Simulation summary

1. Cs2RbInBiAs (space group Ima2), (010) surface: r²SCAN+rVV10 ionization energy 2.20 eV
2. Hg$_4$Se$_3$S (space group Pmn2$_1$), (110) surface plane: r²SCAN+rVV10 ionization energy 5.49 eV
3. alpha-SnSe (space group Pnma), (100) surface plane: r2SCAN ionization energy 4.93 eV; vs expt.: ionisation energy = 4.92 eV (orthorhombic (GeS-type, Pnma), (100) face, XPS secondary cut-off)
4. KSbP$_2$S$_6$ (space group P2$_1$), (10-1) surface plane: r²SCAN+rVV10 ionization energy 6.22 eV
5. Sc$_2$Al$_4$WO$_{12}$ (scandium aluminum tungsten oxide) (space group R-3), (11-20) surface plane: r2SCAN ionization energy 7.11 eV
6. Ga$_6$TeSe$_4$S$_4$ (space group Pmmn), (001) surface plane: r²SCAN+rVV10 ionization energy 4.87 eV
7. cubic AlP, (110) surface plane: r²SCAN+rVV10 ionization energy 5.97 eV
8. HfTi$_2$O$_6$ (hafnium titanium oxide) (space group P4$_2$/mnm), (110) surface plane: r2SCAN ionization energy 7.67 eV
9. Ba$_2$LaLuGa$_2$O$_8$ (space group P2$_1$), (100) surface plane: r2SCAN ionization energy 5.83 eV
10. ZnGa2SnP4 (space group I-42m), (102) surface: r2SCAN ionization energy 5.44 eV
11. K$_5$CuO$_4$ (potassium copper oxide) (space group P2$_1$/c), (010) surface plane: r²SCAN+U ionization energy 1.00 eV
12. Ga$_4$GeSe$_4$ (space group I-4), (110) surface plane: r²SCAN+rVV10 ionization energy 5.79 eV